Calculated properties

According to DFT-HSE06, tetragonal Ag1 Ni1 Pd1 Sn1 (I4̄m2, No. 119) has a density of states within about 0.2 eV of the Fermi energy of 0.339 states/eV per atom and an average band velocity magnitude at E_F of 10.52 10⁵ m/s.
According to DFT-PBEsol, In5GaP5As (P3m1) (remark: without LO-TO splitting) has a highest phonon wavenumber at q = 0 (without LO–TO splitting) of 355 cm⁻¹.
At the DFT-PBEsol level, hexagonal O2 Rb1 Sc1 (P6₃/mmc, No. 194) (+2% uniaxial deformation along [11̄00]) shows an average volume per atom of 14.5 Å³/atom. In experiments on unstrained O2 Rb1 Sc1 (P63/mmc), the volume is 14.63 Å³/atom (diffraction).
At the DFT-PBEsol level, trigonal Al5 As3 In1 P3 (P3m1, No. 156) (-2% equibiaxial strain in (0001)) shows a lowest zone-centre optic mode frequency (negative when imaginary) of 35.40 cm⁻¹.
At the DFT-HSE06 level, HfCuRhIn (F-43m) shows an average volume per atom of 16.6 Å³/atom.
According to DFT-HSE06, cubic Li1 Ni1 Sc1 Si1 (F4̄3m, No. 216) has a calculated direct gap E_g,dir of 1.352 eV and a harmonic mean of the directional hole effective masses of 0.314 m_e.
According to PBEsol+DMFT, ScZrTi2Sb2 (I4mm) has a maximum PM-phase persistent d-shell moment of 0.379 μB, a maximum equal-time d-shell moment of 1.696 μB and a quasiparticle mass renormalization of 1.294.
At the PET-OMat-S (machine-learned potential) level, cubic Nb3 W1 (Pm3̄n, No. 223) (+3.38% shear deformation between [001] and [110]) (remark: without LO-TO splitting) shows a highest phonon wavenumber at q = 0 (without LO–TO splitting) of 297 cm⁻¹.
According to PBEsol+SOC, trigonal As1 Ba1 O6 Os1 (P312, No. 149) (remark: not the ground state) has a total magnetic moment per atom of 0.22 μB per atom.
At the PET-MAD-S 1.6 (machine-learned potential) level, rock-salt strontium oxide (-0.8% uniaxial deformation along [111]) shows an energy difference ΔE with respect to the unstrained lattice of 0.476 meV/atom and an applied uniaxial stress (σ > 0 for tension) of -1.093 GPa.
At the DFT-r2SCAN level, trigonal barium disilicide (P3̄m1, No. 164) (remark: without LO-TO splitting) shows a highest phonon wavenumber at q = 0 (without LO–TO splitting) of 402 cm⁻¹. In experiments on BaSi2 (orthorhombic, Pnma), the highest zone-centre phonon is 486 cm⁻¹ (film, Raman microscopy).
According to PET-MAD-S 1.6 (machine-learned potential), orthorhombic Nb1 Si1 Ta2 (Ama2, No. 40) has a Hill shear modulus of 65.12 GPa, a Young's modulus E in the Hill approximation of 172.0 GPa, a highest zone-center phonon frequency of the computed cell of 271.1 cm⁻¹, a Voigt-Reuss-Hill Poisson ratio ν_VRH of 0.321, a polycrystalline longitudinal elastic wave velocity v_l of 4.527 km s⁻¹ and a polycrystalline transverse sound velocity of 2.327 km s⁻¹.
At the DFT-HSE06 level, monoclinic Ca2 F1 N2 (C2/c, No. 15) (-2% equibiaxial strain in (001)) shows an average volume per atom of 14.4 Å³/atom.
At the DFT-PBEsol level, tetragonal Ge2 Mo3 Zr1 (I4mm, No. 107) shows a lowest zone-centre optic mode frequency (negative when imaginary) of 101.6 cm⁻¹.
According to v2-sregTM, HfNbV2C4 (P2/m) has a density of states within about 0.2 eV of the Fermi energy of 0.457 states/eV per atom.
At the DFT-PBEsol level, hexagonal Br1 Fr6 I1 Se2 (P6̄m2, No. 187) (-2% equibiaxial strain in (0001)) shows a calculated direct gap E_g,dir of 1.621 eV.
At the revTPSS level, Na2CaHfTe4 (P2/m) (-0.8% biaxial strain in the (001) plane) shows a calculated direct gap E_g,dir of 0.244 eV.
At the PET-OMat-S (machine-learned potential) level, orthorhombic Gd4 P3 Sb1 (Cmmm, No. 65) shows an average volume per atom of 25.3 Å³/atom.
At the DFT-HSE06 level, AgCoZnGa (F-43m) shows a total magnetic moment per atom of 0.44 μB per atom.
At the DFT-PBEsol level, monoclinic PbZrO₃ (PZO) (Cm, No. 8) shows a formation enthalpy of -2.53 eV per atom.
At the DFT-PBEsol level, cubic F6 Pb1 W1 (Fm3̄m, No. 225) (remark: doubtful: the average over energy may be far from the value at the Fermi level itself, and can even change the other way) shows a density of states within about 0.2 eV of the Fermi energy of 1.935 states/eV per atom.
At the DFT (LDA) level, In4SbN3 (P-43m) shows an average volume per atom of 19.2 Å³/atom.
At the vdW-DF-cx level, SrGa3 (R-3m) shows a density of states within about 0.2 eV of the Fermi energy of 0.330 states/eV per atom and an average band velocity magnitude at E_F of 7.782 10⁵ m/s.
According to DFT-r2SCAN, orthorhombic Au1 Fr1 Se1 (Cmcm, No. 63) (cell parameters taken from FrAuS) has a calculated energy gap of 1.72 eV.